With DFT (r2SCAN), we obtain for SiC: 4H-SiC with 3 C added, in charge state +1, structure 01253f an E − E_start of -5.52 eV. With DFT (r2SCAN), we obtain for trigonal ZrCu2P2 (zirconium copper phosphide) (space group P-3m1) a mean atomic volume of 15.4 Å³/atom. Calculations on the (010) surface of orthorhombic TlCuHfSe3 (thallium copper hafnium selenide) (space group Cmcm) with r2SCAN+rVV10 yield a semilocal ionization energy of 3.98 eV and a χ (semilocal DFT) of 3.28 eV. With DFT (r2SCAN), we obtain for monoclinic As1 Ba2 N1 Zn1 (space group P21/m) a ΔE_f of -0.94 eV atom⁻¹. Calculations on the (001) surface of tetragonal Mn4Al5Sn intermetallic (space group P4/nmm) with RPBE yield a Cl adsorption energy (RPBE) of -0.39 eV. Calculations on Cl on a fourfold site next to Ti and Si in Y2O3 at a relative chemical potential Δμ(O) of −4.2 eV with our DFT code (r2SCAN, Freysoldt) yield an optical trap depth of the first electron of 2.75 eV and a binding energy E_bind of 0.400 eV. Calculations on orthorhombic B4 Ca1 O7 (space group Pmn21) with DFT (r2SCAN) yield a compression modulus of 144 GPa. Calculations on SrAl2 (space group P4/nmm) with DFT (r2SCAN) yield a mean atomic volume of 26.3 Å³/atom. With VASP (PBE), we obtain for InP on GaInAs2 at +0.25% strain, cation first, with Si–Si pairs (remark: positive if it keeps its carrier in the second material) a valence-band discontinuity ΔE_V of 0.872 eV and a conduction-band offset ΔE_c of -0.0358 eV. With r2SCANh, we obtain for tetragonal Cd1 F4 Nd4 S5 (space group P4/nmm) (remark: 4f levels left out) a calculated smallest valence-to-conduction band separation at the same k-point of 2.08 eV. Calculations on Cu2O, doped with 10^16 cm⁻³ Na, grown at 1100 °C with anion share 1 with VASP (PBEsol) yield an acceptor ionization energy E_A of 0.145 eV. Calculations on RbLuS2 (space group R-3m) with hybrid DFT (HSE06) yield a calculated E_g of 3.29 eV. As measured, RbLuS2 (R-3m) has an optical gap of 4.0 eV (at room temperature, from photoluminescence excitation spectra, on an Eu-doped single crystal). Calculations on trigonal Ge1 I1 K1 O6 (space group P312) with hybrid DFT (HSE06) yield a calculated smallest valence-to-conduction band separation at the same k-point of 4.75 eV. Calculations on tetragonal HfVAs (hafnium vanadium arsenide) (space group I4/mmm) with DFT (r2SCAN) yield a volumetric mass density of 10.39 g/cm^3 and a cohesive energy of 5.50 eV atom⁻¹. Calculations on monoclinic CsBaInTe3 (cesium barium indium telluride) (space group P21/m) with DFT-LDA yield a calculated smallest valence-to-conduction band separation at the same k-point of 0.70 eV. Calculations on 1e15 cm⁻³ doped AlSb of thickness 0.7 µm with DFT (PBEsol) yield an energy relative to the constituent binaries of 0.0 meV per atom.